rhombohedral ordered MgTe₀.₅Se₀.₅ (R3m), point defect Cu_Mg / r²SCAN+rVV10, against HSE06's band edges / donor CTL below the CB minimum: 2.50 eV / acceptor ionization energy: 1.12 eV / deepest defect level measured from the nearest band edge: 1.12 eV
Hg2TeO5 (C2/c) / the study of doping limits (r²SCAN, against HSE06's band edges) / n-type pinning energy below the CBM: -1.74 eV / p-type dopability limit above the valence band edge: 1.66 eV / lower of the n-type and p-type doping limits: -1.74 eV
cubic ZrB₆ (Pm3̄m) / r²SCAN / computed E_g (direct): 0.49 eV
tetragonal SrZnBi₂(105) (I4/mmm) / r²SCAN+rVV10 / specific surface energy: 0.60 J/m2
tetragonal LiAgAl₂Se₄ (I4̄) / r²SCAN / total magnetic moment per atom: 0.00 Bohr magnetons per atom
orthorhombic BaTeS₃(101) (Pnma) / r²SCAN+rVV10 / specific surface energy: 0.39 J/m2
Y7Al24TiO48 (C2) / r²SCAN (remark: the magnetic order is undecided) / total magnetic moment per atom: 0.01 Bohr magnetons per atom
HfTa2AlC2 (P63/mmc) / r²SCAN / total magnetic moment per atom: 0.00 Bohr magnetons per atom
Sr2Ta2O7 (Cmc21), (010) surface / r²SCAN / adsorption energy E_ads of H₂O on a surface metal or metalloid cation: -0.78 eV / adsorption energy E_ads of CO on a surface metal or metalloid cation: -0.25 eV / cation-site adsorption energy of CO relative to that of H₂O: 0.53 eV
monoclinic TmCuW₂O₈ (P2/c) / r²SCAN / average volume per atom: 11.9 Å^3/atom [experimental value: volume 12.11 Å³/atom (diffraction)]
ScIn2Zr2Te6 (Cm), no spin / r²SCAN+rVV10 / D_calc: 5.93 g/cm3 / cohesion energy: 4.22 eV per atom / electronic DOS g(E_F): 0.301 per eV per atom
trigonal Co₂AlGe₂ (P3̄m1) / r²SCAN / formation enthalpy: -0.17 eV per atom
T2-MgAl2C2 (P-3m1), neutral Al vacancy / r²SCAN (remark: unsure) / change in total cell magnetization due to one vacancy: 0.00 μB
orthorhombic YCoGe (Pnma) / r²SCAN / elongation of the equilibrium crystal habit: 1.27 / flatness of the equilibrium crystal shape: 1.063 / Wulff-shape surface energy Σγ_hkl A_hkl/ΣA_hkl: 1.31 J/m2 / energy of formation of a 5 nm nanocrystal: -0.441 eV per atom / sphericity of the Wulff shape: 0.92
orthorhombic TiTa₂Mo (Immm) / r²SCAN / D_calc: 12.28 g/cm3 / formation energy ΔE_cp relative to the most competing phases: 51 meV atom⁻¹ / cohesion energy: 6.59 eV per atom / electronic DOS g(E_F): 1.01 per eV per atom
orthorhombic AgGa (Pnma) / r²SCAN / average volume per atom: 17.5 Å^3/atom [experimental value: AgGa (Pm-3m): volume 15.94 Å³/atom (diffraction)]